Calculated properties

Mg5CdAs2P2 (space group P3m1) by r2SCAN+rVV10 → mean atomic volume 20 Å^3/atom
SrVH2O (space group I4/mcm) by DFT (r2SCAN) → mean atomic volume 11 Å^3/atom
PCl7 (space group P-421m) by r2SCAN+D4 → mean atomic volume 30 Å^3/atom
Sr3MnN3 (strontium manganese nitride) (space group P63/m) by DFT (r2SCAN) → mean atomic volume 19 Å^3/atom
MgIn2Te4 (space group I-42m) by r2SCAN+rVV10 → mean atomic volume 35 Å^3/atom
HBO2 (space group P1) by r2SCAN+rVV10 → mean atomic volume 8 Å^3/atom; vs measured: HBO2 (P21/c): volume 8.79 Å³/atom (183 K, diffraction)
Eu2YBe2Si4 (europium yttrium beryllium silicide) (space group Cmmm) by DFT (r2SCAN) → mean atomic volume 19 Å^3/atom
intermetallic Y12Ni6Pb (space group Im-3) by DFT (r2SCAN) → mean atomic volume 24 Å^3/atom
CaHfMoO6 (calcium hafnium molybdenum oxide) (space group P21212) by r2SCAN+rVV10 → mean atomic volume 13 Å^3/atom
Ba2YCu2CoO7 (space group Pmmm) by DFT (r2SCAN) → mean atomic volume 13 Å^3/atom
Nb5Si3 (niobium silicide) (space group P63/mcm) by DFT (r2SCAN) → mean atomic volume 16 Å^3/atom; vs measured: Nb5Si3 (I4/mcm): volume 16.03 Å³/atom (diffraction)
CdSO4 (space group Cmcm) by DFT (r2SCAN) → mean atomic volume 12 Å^3/atom; vs measured: CdSO4 (Pmn21): volume 12.12 Å³/atom (diffraction)
C6H2O4Cl2 (space group P21/c) by r2SCAN+D4 → mean atomic volume 12 Å^3/atom; vs measured: volume 12.31 Å³/atom (100 K, diffraction)
Cs3InBr6 (cesium indium bromide) (space group P21/c) by DFT-PBE → mean atomic volume 45 Å^3/atom
tetragonal LiErO2 by DFT (r2SCAN) → mean atomic volume 12 Å^3/atom; vs measured: volume 12.53 Å³/atom (diffraction)
intermetallic ScNi2In (space group Fm-3m) by DFT (r2SCAN) → mean atomic volume 15 Å^3/atom
Sr4FeO5 (strontium iron oxide) (space group P21/m) by r2SCAN+U → mean atomic volume 16 Å^3/atom
Co2Mn2OS3 (space group C2) by DFT (r2SCAN) → mean atomic volume 17 Å^3/atom
CsRb2K2Br5 (cesium rubidium potassium bromide) (space group C2/m) by r2SCAN+rVV10 → mean atomic volume 44 Å^3/atom
ZrNCl3 (space group Immm) by DFT-PBE → mean atomic volume 33 Å^3/atom
hessite (Ag2Te) by r2SCAN+rVV10 → mean atomic volume 22 Å^3/atom; vs measured: volume 22.56 Å³/atom (297 K, diffraction)
CeRhAs (space group F-43m) by DFT (r2SCAN) → mean atomic volume 21 Å^3/atom; vs measured: CeRhAs (Pnma): volume 19.92 Å³/atom (diffraction)
Ba2AuAs (barium gold arsenide) (space group Fm-3m) by r2SCAN+rVV10 → mean atomic volume 31 Å^3/atom
BiBO3 (space group C2) by r2SCAN+rVV10 → mean atomic volume 13 Å^3/atom; vs measured: BiBO3 (P21/c): volume 13.07 Å³/atom (diffraction)
MgB2O4 (space group I-4) by r2SCAN+U → mean atomic volume 8 Å^3/atom
LiNiRuO4 (space group P2/m) by r2SCAN+U → mean atomic volume 11 Å^3/atom
CsRbThBr6 (cesium rubidium thorium bromide) (space group I-4) by r2SCAN+rVV10 → mean atomic volume 38 Å^3/atom
ilmenite-type NiMnO3 (space group R-3) by DFT-PBE → mean atomic volume 9 Å^3/atom
double perovskite La2MgGeO6 by DFT-PBE → mean atomic volume 12 Å^3/atom
RbNaPb2Se3 (space group P1) by r2SCAN+rVV10 → mean atomic volume 31 Å^3/atom
ReMn3C (rhenium manganese carbide) (space group P4/mmm) by DFT (r2SCAN) → mean atomic volume 13 Å^3/atom
BaNi2CoO6 (barium nickel cobalt oxide) (space group P312) by DFT (r2SCAN) → mean atomic volume 13 Å^3/atom